DFT results

| Compound | Symmetry | Case | Functional | Remark | Result | experimental value |
|---|---|---|---|---|---|---|
| B2 CoGa | Pm-3m | +2.25% shear, axes [001] and [110] | PBEsol | - | electronic DOS in a window of about ±0.2 eV centered on the Fermi energy 0.705 states/eV per atom; mean magnitude of the group velocity on the Fermi surface 2.658 10⁵ m/s; ΔE vs. the undeformed cell 2.288 meV per atom; shearing stress (τ) 2.842 GPa | - |
| chalcopyrite MgSiAs2 | - | - | r2SCAN | without LO-TO splitting | highest-frequency Γ mode without LO–TO splitting 393 cm⁻¹ | - |
| Pb2Hg2STe3 | R3m | - | r2SCAN | - | average volume per atom 37.9 Å3/atom | - |
| Zn2Sn2GeO8 | C2 | - | MACE-MPA-0+D3(BJ) (machine-learned potential) | - | formation energy -1.73 eV/atom | - |
| NbRuPd | P63/mmc | - | r2SCAN | - | average volume per atom 15.4 Å3/atom | - |
| half-Heusler TiPtGe | F-43m | ε_biax = -1.6% in the (001) plane | mBEEF | - | ΔE vs. the undeformed cell 6.192 meV per atom; mean in-plane stress σ∥ (positive = tensile) -3.544 GPa | - |
| Si4GeSn3 | Pmm2 | under biaxial strain of +1.6% in the (010) plane, other dimensions fixed | r2SCAN | without LO-TO splitting | highest-frequency Γ mode without LO–TO splitting 415 cm⁻¹ | - |
| SrAg2Al | R3m | with the lattice vectors of SrAg2Zn | PBEsol | - | resistivity–mean free path product in the basal plane 9.056 10⁻¹⁶ Ω m²; ρ0λ along c 34.71 10⁻¹⁶ Ω m² | - |
| TlLiCu2Br4 | I222 | - | vdW-DF-C09 | without LO-TO splitting | highest-frequency Γ mode without LO–TO splitting 310 cm⁻¹ | - |
| Y3LuGa2B2 | Cm | - | HSE06 | - | calculated band-gap energy 0.00 eV | - |
| BaTiTa2O8 | C2/m | - | HSE06 | - | average Ta-site bond length (4 nearest neighbors) 1.845 Å | - |
| NaLiO | Cmmm | - | r2SCAN | - | highest Gamma-point phonon wavenumber of the calculated cell 635.2 cm⁻¹ | - |
| AtCl3 | Cmc21 | +1.8% shear, axes [100] and [001] | rVV10 | doubtful: it relaxed to a cell whose proportions differ from the given one's by over 8%; without LO-TO splitting | highest-frequency Γ mode without LO–TO splitting 292 cm⁻¹ | - |
| MgHfZn4 | P6/mmm | - | PET-OMAD-S (machine-learned potential) | - | bulk modulus B 76 GPa | - |
| Cd3Hg2ZnS6 | P3m1 | - | r2SCAN+SOC | - | conduction-band effective mass 0.11 m₀ | - |
| InGaPSb | Pmm2 | uniaxially strained by +1.5% along [100] | HSE06 | - | calculated minimum vertical band gap 0.618 eV; ΔE vs. the undeformed cell 1.611 meV per atom; σ (uniaxial, tension positive) 1.267 GPa | - |
| AuTaO3 | R-3c | - | LDA+U | - | direction-averaged hole mass mh (harmonic mean) 1.265 m₀ | - |
| CaRuCu2 | R3m | - | r2SCAN | without LO-TO splitting | highest-frequency Γ mode without LO–TO splitting 261 cm⁻¹ | - |
| InBiTa2O8 | P-1 | ε_biax = +0.8% in the (001) plane | RS-DDH+SOC | - | calculated minimum vertical band gap 4.604 eV | - |
| Li3TaSe4 | P-43m | - | LDA | - | conduction-band effective mass 1.06 m₀ | - |
| YVO4 | I41/amd | - | HSE06 | - | calculated band-gap energy 4.42 eV | band gap 3.8 eV |
| TlHfS2Cl | P21/m | +3% strain along the [010] axis, no transverse cell relaxation | evGW@r2SCAN | - | calculated band-gap energy 3.09 eV | - |
| GaAlN2 | C2/m | - | PET-OMAD-S (machine-learned potential) | - | average volume per atom 10.4 Å3/atom | - |
| Hf2SnSe4Te2 | P3m1 | with the lattice vectors of Hf2TiSe4Te2 | r2SCAN+D3(BJ) | - | electronic DOS in a window of about ±0.2 eV centered on the Fermi energy 0.182 states/eV per atom | - |
| AcKSe2 | R-3m | - | r2SCAN | - | frequency of the lowest Γ-point optical mode (negative values denote imaginary frequencies) 85.19 cm⁻¹; average high-frequency dielectric constant 4.489; directionally averaged long-wavelength refractive index 2.119; birefringence (ne − no) -0.238 | - |
| NaAuTe | F-43m | - | PET-MAD-S 1.6 (machine-learned potential) | - | average volume per atom 24.9 Å3/atom | NaAuTe (P63/mmc): volume 25.54 Å³/atom (diffraction) |
| HfRu2In | P4/mmm | - | r2SCAN | - | resistivity–mean free path product in the basal plane 14.21 10⁻¹⁶ Ω m²; ρ0λ along c 9.890 10⁻¹⁶ Ω m² | - |
| Gd3Cu2AgO6 | C2/m | - | r2SCAN | - | formation energy -2.44 eV/atom | - |
| CdAlPS | R3m | - | PBEsol | - | conduction-band effective mass 0.17 m₀ | - |
| LuRhF6 | R-3 | - | PET-MAD-S 1.6+D3(BJ) (machine-learned potential) | - | elastic stiffness coefficient c44 43.27 GPa; ν (Hill average) 0.138; vL (polycrystal) 3.062 km/s; vt (polycrystal) 1.984 km/s; Debye temperature (elastic) 270.1 K | - |
| Hf3ZrSe5Te3 | P3m1 | - | MS2 | doubtful: it includes the strain energy of another functional's geometry | formation energy -1.18 eV/atom | - |
| In3BiTa4O16 | P1 | - | r2SCAN | - | average volume per atom 12.5 Å3/atom | - |